Simulation summary

Ba2Ni9B6 in R-3c by r²SCAN → compression modulus 153 GPa
ZnTa2O6 in P321 by r²SCAN → compression modulus 158 GPa
Na2Ir3O9 in Cmcm by r²SCAN → compression modulus 79 GPa
pyrite-type PtBi2 in Pa-3 by r2SCAN+rVV10 → compression modulus 98 GPa
W4Re in I4/m by r²SCAN → compression modulus 333 GPa
ordered Ni2Sn0.5Ge0.5 in Pmn2_1 by r²SCAN → compression modulus 166 GPa
LaPd4B in P6/mmm by r²SCAN → compression modulus 142 GPa
Mg3SbN in Pm-3m by r²SCAN → compression modulus 86 GPa
CoCu2In3 in Cmmm by r²SCAN → compression modulus 94 GPa
ZnBe3O4 in I-42m by r²SCAN → compression modulus 202 GPa
B2 CoGa in Pm-3m by r²SCAN → compression modulus 186 GPa
LiMgTeBr in Pca2_1 by r2SCAN+rVV10 → compression modulus 24 GPa
CoNi2Rh2IrPt4 in P4mm by GGA-PBEsol → compression modulus 275 GPa
CsRbHf4Zr4N10 in P2/m by r2SCAN+rVV10 → compression modulus 175 GPa
C17H23 in P-3 by r2SCAN+rVV10 → compression modulus 34 GPa
(CO2)3(BCl3) in R3 by r2SCAN+rVV10 → compression modulus 7 GPa
Sc3ZrN in R3m by r²SCAN → compression modulus 90 GPa
Sr21B6N20 in P2 by r²SCAN → compression modulus 62 GPa
Zr20Sb12N3Te in P-31m by r²SCAN → compression modulus 115 GPa
Hf3Te2 in I4/mmm by r2SCAN+D4 → compression modulus 50 GPa
CaMgBiI in R-3m by r2SCAN+rVV10 → compression modulus 23 GPa
CsTa2Se4 in P-6m2 by r²SCAN → compression modulus 45 GPa
LaCuSi in P6_3/mmc by r²SCAN → compression modulus 87 GPa
Gd3AlO in Pm-3m by r²SCAN → compression modulus 85 GPa
NbCo2 in Fd-3m by DFT-LDA → compression modulus 279 GPa
GaIrTe4 in P2/m by r2SCAN+D4 → compression modulus 60 GPa
HfTaB4 in Immm by r²SCAN → compression modulus 286 GPa
Pd5In2Al in Pbam by r²SCAN → compression modulus 152 GPa
Mg2Ta5C6 in R-3m by r²SCAN → compression modulus 191 GPa
Sb2O3 in P2_1/c by r²SCAN → compression modulus 17 GPa; vs experiment: Sb2O3 (Pccn): bulk modulus = 27 GPa (powder, high-pressure X-ray diffraction)
Rb4P3 in Cmcm by r2SCAN+rVV10 → compression modulus 19 GPa
Re4RuC3 in P-6m2 by r²SCAN → compression modulus 402 GPa